First-principles data

Crystal & Symmetry & Case & Theory & Remark & Result \\
\hline
GdLuO3 (gadolinium lutetium oxide) & R-3, no. 148 & - & PBEsol ΔSCF, scaled to measurement & - & estimated energy of Ce³⁺'s lowest 4f-5d absorption 3.24 eV \\
ZnReSbO7 & P-3, no. 147 & - & r2SCAN+rVV10 & - & calculated band gap 3.25 eV \\
MnPtI4 (manganese platinum iodide) & P42/mcm, no. 132 & - & r2SCAN+U+rVV10 & the magnetic order is undecided & largest atomic moment 4.49 μB; magnetisation 0.00 T; lead of parallel spins over the best other order 0.0 meV per magnetic atom \\
LuCuSe2 (lutetium copper selenide) & P2/m, no. 10 & - & DD-r2SCANH with spin-orbit coupling & - & excess of the least direct gap over the band gap by DD-r2SCANH 0.33 eV \\
silver oxalate (AgCO2) & P21/c, no. 14 & (11-2) face & r2SCAN & - & surface energy 0.53 J/m2 \\
BaWS4 (barium tungsten sulfide) & I41/acd, no. 142 & - & r2SCAN & - & net moment 0.00 μB/atom \\
Gd2O3 & Ia-3 & site: Gd1 & PBEsol ΔSCF, scaled to measurement & - & estimated energy of Ce³⁺'s lowest 4f-5d absorption 2.60 eV \\
rock-salt yttrium monotelluride & - & - & r2SCAN+rVV10 & - & density 6.22 g/cm³; energy above competing phases 35 meV/atom; cohesive energy 4.97 eV/atom; states at Fermi level 0.56 per eV per atom \\